- Rb3K3OSe2 in Fmm2: BEEF-vdW directionally averaged hole effective mass (harmonic mean) 0.825 m_e
- InGaB3P5 in Cm: HSE06 hybrid DFT calculated band-gap energy 0.79 eV
- Ca3Al in Pm-3m: r2SCAN meta-GGA (remark: without LO-TO splitting) top zone-centre optical mode 220 cm-1
- Ga3AlPN3 in Pm, -0.8% uniaxial strain along [100]: r2SCAN meta-GGA frequency of the lowest Γ-point optical mode (negative values denote imaginary frequencies) 100.0 cm-1
- stannite Cu2CdGeSe4: GAM average volume per atom 25.5 A^3/atom
- InTaO4 in Cmmm: DFT (PBEsol) average volume per atom 12.4 A^3/atom; vs experiment: InTaO4 (P2/c): volume 11.98 Å³/atom (diffraction)
- Y2In2Se5S in Cm, -4.5% uniaxial strain along [001]: PET-OMat-S+D3(BJ) (machine-learned potential) (remark: without LO-TO splitting) top zone-centre optical mode 288 cm-1
- Zr3TeSe5 in P31m: HSE12s calculated band-gap energy 0.77 eV
- Cs2LiInCl6 in P-3m1, +1.5% uniaxial strain along [1-100], other dimensions held: HSE06 hybrid DFT frequency of the lowest Γ-point optical mode (negative values denote imaginary frequencies) 28.17 cm-1
- GaAl3AsSb3 in R3m, -1.5% uniaxial strain along [1-100]: PET-OMat-S+D3(BJ) (machine-learned potential) average volume per atom 27.2 A^3/atom
- MoN2 in P-6m2: DFT (PBEsol) frequency of the lowest Γ-point optical mode (negative values denote imaginary frequencies) 574.8 cm-1, orientation-averaged phonon thermal conductivity at room temperature 165.8 W/(m K), κ_L perpendicular to c at room temperature 152.3 W/(m K), phonon thermal conductivity along the c-axis at room temperature 192.8 W/(m K), lattice thermal conductivity (κ_xx + κ_yy + κ_zz)/3 at room temperature with one isotope per element 230.1 W/(m K)
- FePdPt2 in P4/mmm: PET-OMat-S (machine-learned potential) formation energy per atom -0.19 eV per atom
- Pd2AuIn in P4/mmm: revTPSS average volume per atom 16.3 A^3/atom
- ordered Si0.5Ge0.125Sn0.375 in Cmm2: r2SCAN meta-GGA lattice parameter a 8.243 Å, lattice parameter b 8.350 Å, unit-cell edge length c 5.934 Å, volumetric mass density 4.400 g/cm³, average distance from each atom to its closest neighbor 2.490 Å
- K3RbBeAs2 in R3m: DFT (PBEsol) K_0 17 GPa
- MnCo5Pt2 in I4/mmm: DFT (PBEsol) (remark: without LO-TO splitting) top zone-centre optical mode 280 cm-1
- HfAuCu4 in F-43m, at 4 GPa: optB86b-vdW D(E) averaged from about 0.2 eV below to about 0.2 eV above E_F 0.511 states/eV per atom
- Ta4W in R-3m: r2SCAN meta-GGA D(E) averaged from about 0.2 eV below to about 0.2 eV above E_F 1.022 states/eV per atom
- Ba2GaNbO6 in Fm-3m: r2SCAN meta-GGA average volume per atom 13.1 A^3/atom
- AuAgIn2O4 in P-6m2, at 4 GPa: HISS frequency of the lowest Γ-point optical mode (negative values denote imaginary frequencies) 30.09 cm-1
- ordered Hg0.5Mg0.5S in P3m1: PET-OMAD-S (machine-learned potential) K_0 57 GPa
- SrMgAuAg in R3m: MACE-MPA-0 (machine-learned potential) average volume per atom 26.1 A^3/atom
- Ba2AuCu in Amm2: r2SCAN meta-GGA D(E) averaged from about 0.2 eV below to about 0.2 eV above E_F 0.722 states/eV per atom, Fermi velocity averaged over the Fermi surface 4.272 10⁵ m/s, directionally averaged bare plasma frequency 3.557 eV, orientation-averaged ρλ product 19.38 10⁻¹⁶ Ω m²
- LaPdGe in I41md: DFT (PBEsol) D(E) averaged from about 0.2 eV below to about 0.2 eV above E_F 0.613 states/eV per atom
- BeCdSn2SbAs3 in Cm, -2.4% biaxial strain in the (001) plane: r2SCAN meta-GGA lattice parameter a 8.304 Å, lattice parameter b 8.312 Å, unit-cell edge length c 7.262 Å, volumetric mass density 5.659 g/cm³, average distance from each atom to its closest neighbor 2.412 Å, minimum first-shell coordination distance d_min of Sb 2.433 Å
- ordered GaP0.8Sb0.2 in Imm2, +1% biaxial strain in the (100) plane: PET-MAD-S 1.6 (machine-learned potential) average volume per atom 22.0 A^3/atom
- InAl2P2Sb in Cm: LAK calculated band-gap energy 1.65 eV
- CaLaCu2As2 in P-3m1: r2SCAN meta-GGA (remark: without LO-TO splitting) top zone-centre optical mode 230 cm-1
- ScSnTe in P4/nmm: DFT-LDA formation energy per atom -0.87 eV per atom
- ordered Mg0.5Zn0.5Se in P3m1, at 3 GPa: r2SCAN meta-GGA volumetric change -4.681 %
- Ag5Al in P4/mmm, at 1.5 GPa: WC D(E) averaged from about 0.2 eV below to about 0.2 eV above E_F 0.290 states/eV per atom
- Au3Ag in Pmm2: PET-OMat-S (machine-learned potential) average volume per atom 17.9 A^3/atom